AlBN2 (space group R3m) by rev-vdW-DF2 -> formation energy from the elements -1.09 eV per atom
Tl3AsO3 (space group R3m) by DFT (PBEsol) -> electron band mass 0.58 m_0
CrGa4 (space group C2/m) by DFT (PBE) -> unit-cell parameter a 9.068 angstrom, lattice constant b 3.816 angstrom, c-axis lattice parameter 6.203 angstrom, ρ 6.814 g cm⁻³, ⟨d_NN⟩ 2.707 angstrom, interaxial angle β in the conventional cell 131.3 deg
SbNb2VO10 (space group Pm) by DFT (r2SCAN) -> average Sb-site bond length (6 nearest neighbors) 1.957 angstrom
WSeTe (space group Cm), (001)-plane biaxial strain: +0.8% by rVV10 -> atomic volume 24.4 Å3/atom
Hf2BiKO6 (space group P4/mmm) by SevenNet-0 (machine-learned potential) (remark: without LO-TO splitting) -> highest optical phonon frequency at Γ 743 1/cm
PbZrBa2O6 (space group Fm-3m), (111)-plane biaxial strain: -1.5% by DFT (r2SCAN) (remark: doubtful) -> hole conductivity effective mass (directional harmonic mean) 1.296 m_0
IrPtCo2Si4 (space group Pm), using the Co2PtNiSi4 cell parameters by SCAN -> DOS within ~0.2 eV of E_F 0.289 states/eV per atom
K2MnCoF6 (space group P4/mmm), +2.4% uniaxial strain along [100], other dimensions held by PET-OMat-S (machine-learned potential) (remark: not the ground state) -> ΔE vs. the undeformed cell 2.790 meV/atom, uniaxial stress (tension positive) 2.411 GPa
Mn2SeTe (space group P-6m2), +2.4% biaxial strain in the (0001) plane, other dimensions held by DFT (PBEsol) (remark: doubtful: the gap is so narrow that the bands may be crossed or inverted) -> theoretical E_g (direct) 0.386 eV [observed: Mn2SeTe (alloy, P63mc): band gap = 2.7 eV (film, UV-visible optical transmission)]
Ca3BPO3 (space group P63/mmc) by optB86b-vdW -> electron band mass 0.32 m_0
RuVO4 (space group Cmmm) by AM05 -> DOS within ~0.2 eV of E_F 0.586 states/eV per atom
Zn7MgO8 (space group P3m1), (0001)-plane biaxial strain: -1% by PET-OMAD-S (machine-learned potential) -> ΔE vs. the undeformed cell 1.619 meV/atom, average in-plane stress (tensile positive) -2.160 GPa
NbTi4N5 (space group I4/m), (001)-plane biaxial strain: +1.5% by GFN1-xTB (tight binding) -> atomic volume 8.7 Å3/atom
HfZr3S8 (space group I-42m) by DFT (r2SCAN) (remark: doubtful: it includes the strain energy of another functional's geometry) -> formation energy from the elements -1.57 eV per atom
Mo5W3N8 (space group P3m1), under uniaxial strain of +2.4% in the [0001] direction by PET-OMat-S (machine-learned potential) -> atomic volume 10.3 Å3/atom
Ti5CN4 (space group I4/m), (001)-plane biaxial strain: -0.8% by CHGNet 0.3.0 (machine-learned potential) -> atomic volume 9.6 Å3/atom
Al2InScN4 (space group P2/m) by HSE03 -> theoretical energy gap 2.87 eV
GaInTe2 (space group R3m) by PBE+D3(BJ) -> K_0 25 GPa
Ga (space group Cmce), -3.6% biaxial strain in the (001) plane, other dimensions held by DFT (PBEsol) -> DOS within ~0.2 eV of E_F 0.180 states/eV per atom, ΔE vs. the undeformed cell 25.84 meV/atom, average in-plane stress (tensile positive) -6.555 GPa
GaCuAsBr (space group I212121) by hybrid DFT (HSE06) -> theoretical E_g (direct) 1.165 eV
cubic perovskite ZrBaO3, initially P4mm by HSE06@PBE -> theoretical energy gap 4.97 eV [observed: band gap = 5.0 eV (perovskite, powder, optical spectroscopy)]
AlRu2Nb (space group Fm-3m) by RPBE -> atomic volume 15.0 Å3/atom [observed: volume = 14.43 Å³/atom (diffraction)]
Zn3SO2 (space group Cmc21), +1.5% biaxial strain in the (001) plane by DFT (PBE) -> theoretical E_g (direct) 1.207 eV